Simulation summary

L12 Pt<sub>3</sub>In in Pm-3m, (001) biaxial strain, ε = -1.5% | DFT (LDA) | volume per atom: 15.4 Å3/atom [expt.: unstrained Pt3In (Pm-3m): volume = 15.86 Å³/atom (diffraction)]